Computed values

* TiV₅Cr₂ [I4/mmm, No. 139]: r²SCAN lattice parameter a 5.935 Å, c 5.945 Å, D_calc 6.447 g/cm3, average nearest-neighbor distance 2.572 Å, average bond length from Cr to its 8 closest atoms 2.572 Å
* BeZnGe₂N₄ [I4̄, No. 82], point defect Sn_Ge (site 2 of 2), 1 in 10: r²SCAN lattice parameter a 4.377 Å, c 8.696 Å, ⟨d⟩ from the doped site to its 4 NNs 2.048 Å, relative variation of the volume per atom 1.737 %
* Fe₅Ni₆Ge, thin (001)-oriented layer, about 10 Å thick (on the ordered crystal's own axes): GGA-PBEsol lattice parameter a 3.525 Å, unit cell dimension b 7.089 Å, average nearest-neighbor distance 2.438 Å, thickness d from the bottommost to the topmost atom 8.903 Å
* Nb7V [I4/mmm], Zr substituting for V, 1 in 4: r²SCAN lattice parameter a 4.654 Å, c 13.11 Å, ⟨d⟩ from the doped site to its 8 NNs 2.915 Å, relative variation of the volume per atom 1.605 %
* SrAu6Ga4 [P-6m2], In substituting for Ga (9-fold site), 1 in 12: r²SCAN lattice parameter a 7.469 Å, c 4.368 Å, ⟨d⟩ from the doped site to its 9 NNs 2.876 Å, relative variation of the volume per atom 1.632 %
* IrRh₂Ni₅ [I4/mmm, No. 139], point defect Fe_Ir, 1 in 4: GGA-PBEsol lattice parameter a 5.121 Å, c 7.126 Å, ⟨d⟩ from the doped site to its 12 NNs 2.523 Å, relative variation of the volume per atom -0.780 %
* Sr3MnFeO7 [I4mm]: r²SCAN lattice parameter a 3.827 Å, c 19.95 Å
* InAsS [P2₁/m, No. 11]: GGA-PBEsol lattice parameter a 3.967 Å, unit cell dimension b 3.844 Å, c 8.414 Å, D_calc 5.750 g/cm3, average nearest-neighbor distance 2.543 Å, average bond length from As to its 3 closest atoms 2.573 Å
* Zr₂WTiTe₈ [P1̄, No. 2], point defect Ta_Zr, 1 in 6: r²SCAN+rVV10 lattice parameter a 6.545 Å, unit cell dimension b 7.583 Å, c 7.764 Å, ⟨d⟩ from the doped site to its 6 NNs 2.823 Å, relative variation of the volume per atom -0.429 %
* Rb₂H₂SeO₂Cl₄ [Cmc2₁, No. 36]: r²SCAN lattice parameter a 10.44 Å, unit cell dimension b 9.983 Å, c 9.233 Å [experiment: a = 10.342, b = 10.124, c = 9.158 Å (296 K, diffraction, on the paper's own axes)]
* Ca₂CuO₃ [Immm, No. 71], point defect Hf_Ca, 1 in 10: r²SCAN lattice parameter a 3.202 Å, unit cell dimension b 3.719 Å, c 12.46 Å, ⟨d⟩ from the doped site to its 7 NNs 2.209 Å, relative variation of the volume per atom -0.227 %
* ZnS [P3m1, No. 156], point defect W_Zn (site 3 of 8), 1 in 24: r²SCAN lattice parameter a 3.813 Å, c 24.96 Å, ⟨d⟩ from the doped site to its 4 NNs 2.332 Å, relative variation of the volume per atom 0.342 %